formula	space group	case	measured	theory	remark	result
Ge2VSbTe5	P3m1	uniaxially strained by +0.5% along [11-20]	-	rev-vdW-DF2	-	lattice parameter a 4.161 Å; c 16.64 Å; ρ 6.342 g cm⁻³; average nearest-neighbour interatomic distance 2.873 Å; shortest Ge–neighbor distance in the first coordination shell 2.882 Å; distance from germanium to the furthest atom in its first coordination sphere 3.096 Å
Ga3Al2As4Bi	R3m	-	-	GFN1-xTB (tight binding)	without LO-TO splitting	highest phonon wavenumber at q = 0 (without LO–TO splitting) 314 cm⁻¹
HgSTe4	Pmmn	under 3 GPa pressure	-	PBEsol	-	volume 26.2 Å3/atom
Au2Ga2SbBi3	Pm	-	-	MACE-MPA-0 (machine-learned potential)	-	volume 26.5 Å3/atom
InGaAlP3	P3m1	-1% biaxial strain parallel to (0001)	-	GFN1-xTB (tight binding)	-	volume 22.9 Å3/atom
Sc2Se2Te	-	free-standing 2D crystal, in the Ga2Se2Te lattice	-	PBE	-	conduction band minimum below the vacuum level 4.72 eV
NbW3Si8	Immm	-	-	PET-OMat-S (machine-learned potential)	-	lowest q = 0 optical phonon frequency ν_opt (minus sign if imaginary) 145.6 cm⁻¹
Ti2VMn2Zn3	Amm2	+1% biaxial strain in the (001) plane	-	revPBE	doubtful	DOS near EF (about ±0.2 eV) 0.720 states/eV per atom; spin polarisation of the electronic states near the Fermi level 15.27 %; largest local magnetic moment (spin contribution) 2.416 μB
In2Ga3N5	R3m	(0001) plane strained biaxially by +2%, remaining dimensions unchanged	In2Ga3N5 (alloy, P63mc): band gap = 2.05 eV (film, optical transmission)	PBE+D3	-	calculated smallest direct gap 0.267 eV
Mg4HfN4	P-43m	-	-	GW (G0W0 from PBE)	-	calculated smallest direct gap 3.768 eV
K5AgTe3	P-62m	in the K5AgSe3 lattice	-	PW91	-	calculated energy gap 1.42 eV
AgCu4CoSn2	R3m	-	-	PET-OMat-S (machine-learned potential)	-	lowest q = 0 optical phonon frequency ν_opt (minus sign if imaginary) 32.52 cm⁻¹
Ge5SnN8	Pm	-	-	PBE	-	incompressibility 143 GPa
Ti4PtNi3Si4	Pm	+2.4% biaxial strain in the (001) plane, other dimensions held	-	vdW-DF-cx	doubtful: the average over energy may be far from the value at the Fermi level itself, and can even change the other way	DOS near EF (about ±0.4 eV) 0.564 states/eV per atom
BaPbHfZrO6	Pmmm	-1.5% biaxial strain parallel to (001)	-	PBEsol	-	strain energy per atom 6.908 meV atom⁻¹; ⟨σ∥⟩ (tension positive) -5.090 GPa
sodium cuprate(III)	Cmc21	-	-	PBE+D3	doubtful: it includes the strain energy of another functional's geometry	relative energy E_rel (reference: Cmcm structure) 19.30 meV atom⁻¹
titanium orthosilicate	C2	-	-	PBEsol	-	electron band mass 2.54 m0
Cd2Zn2S3Se	P3m1	-	-	WC	-	electron band mass 0.11 m0
c-boron monophosphide	-	-3% biaxial strain parallel to (111)	unstrained BP (adamantine, F-43m): band gap = 2.0 eV (300 K)	GW (G0W0 from PBE)	-	calculated energy gap 1.59 eV
NaKNiF4	I4mm	-	-	PET-OMat-S (machine-learned potential)	without LO-TO splitting	highest phonon wavenumber at q = 0 (without LO–TO splitting) 459 cm⁻¹
sinoite (disilicon dinitride oxide)	-	-2.4% biaxial strain parallel to (010)	unstrained Si2N2O (Cmc21): volume = 11.76 Å³/atom (diffraction)	PBE	-	volume 11.8 Å3/atom
Hg3Al2S6	R3	-	-	SevenNet-l3i5 (machine-learned potential)	without LO-TO splitting	highest phonon wavenumber at q = 0 (without LO–TO splitting) 425 cm⁻¹
W3ReS4Se4	P3m1	-	-	GFN1-xTB (tight binding)	doubtful: it relaxed to a cell whose proportions differ from the given one's by over 8%	volume 18.0 Å3/atom
Al4P3As	Amm2	-2.4% biaxial strain parallel to (001)	-	GFN1-xTB (tight binding)	without LO-TO splitting	highest phonon wavenumber at q = 0 (without LO–TO splitting) 400 cm⁻¹